crystal, symmetry, system, functional, result, experiment
orthorhombic Tm2O3, Pmn2_1, -, r2SCAN, formation energy -3.81 eV/atom, "Tm2O3 (C-type (bcc), Ia-3): formation enthalpy -1889 kJ/mol (298.15 K)"
TiFeCo2Al2, Imm2, -, r2SCAN, volume 11.8 Å³/atom, -
tetragonal KFeNiAs2, P4/nmm, "double counting: fixed, kelvin: 600", PBEsol+DMFT at 600 K with a fixed double counting, "magnetic ions' share of the states at the poorer edge of the gap by DMFT, taken as 0 if there is no gap or a wide band sets it 0.0 %", -
VFe4Al8, I4/mmm, "double counting: fixed, kelvin: 600", "PBEsol+DMFT at 600 K with a fixed double counting, paramagnetic", paramagnet's gap by DMFT 0.0 eV; paramagnet's largest lasting local moment along one axis by DMFT 1.7 μB; largest instantaneous local moment along one axis by DMFT 2.52 μB, -
monoclinic Cu2MnTaO6, C2/m, -, r2SCAN, density 7.55 g/cm³; energy above competing phases 90 meV/atom; cohesive energy 5.43 eV/atom; states at Fermi level 0.19 per eV per atom, -
fluorite CdF2, Fm-3m, -, r2SCAN0, net magnetic moment 0.00 μB/atom, -
BaSr2As2, I-42d, -, r2SCAN, density 4.48 g/cm³; energy above competing phases 30 meV/atom; cohesive energy 3.60 eV/atom, -
hexagonal InTaS2, P-6m2, -, anisotropic Eliashberg theory in PBEsol, superconducting temperature by anisotropic Eliashberg theory 0.8 K, -
tetragonal CrFeNi2, I4/mmm, -, r2SCAN, largest atomic moment 2.94 μB; magnetisation 0.00 T; size of the spin polarisation at Fermi level 0.0 %; lead of parallel spins over the best other order -363 meV per magnetic atom, -
VPd2Be2, P4mm, -, r2SCAN, net magnetic moment 0.19 μB/atom, -
orthorhombic BeCr3O6, Pmn2_1, -, HSE06, volume 9.2 Å³/atom, -
rhombohedral Cr2S3, R-3, -, r2SCAN+rVV10, calculated band gap 0.80 eV, "band gap 0.98 eV (powder, UV-Vis absorption)"
LiZnAs, P63mc, -, r2SCAN+rVV10, net magnetic moment 0.00 μB/atom, -
Li2SiTeO6, R3, -, evGW0, calculated band gap 7.15 eV, -
cubic ZrIrSb, F-43m, -, r2SCAN, net magnetic moment 0.00 μB/atom, -
YGa3, P63/mmc, -, r2SCAN, formation energy -0.58 eV/atom, -
monoclinic GdCuW2O8, P2/c, -, r2SCAN+U, formation energy -2.38 eV/atom, -
NiAs-type MnSe, P6_3/mmc, "double counting: following, kelvin: 600", "PBEsol+DMFT at 600 K, paramagnetic", gap of the paramagnet by DMFT 2.5 eV; paramagnet's largest lasting local moment along one axis by DMFT 4.8 μB; largest instantaneous local moment along one axis by DMFT 4.79 μB, "MnSe (NaCl type, Fm-3m): band gap 2.5 eV"
tetragonal spinel CuRh2O4, -, -, HSE06, formation energy -0.85 eV/atom, -
orthorhombic Dy2WOsB4, Pmn2_1, -, PBE, volume 12.8 Å³/atom, -
cubic TiMnIrPt, F-43m, -, r2SCAN+rVV10, formation energy -0.73 eV/atom, -
rhombohedral CaH(BH4), R3, -, r2SCAN, volume 9.2 Å³/atom, -
LiLuW2O8, P2/c, -, HSE06, volume 12.0 Å³/atom, -
perovskite BaZrS3, Pnma, -, r2SCAN, density 4.35 g/cm³; energy above competing phases -25 meV/atom; cohesive energy 5.46 eV/atom, -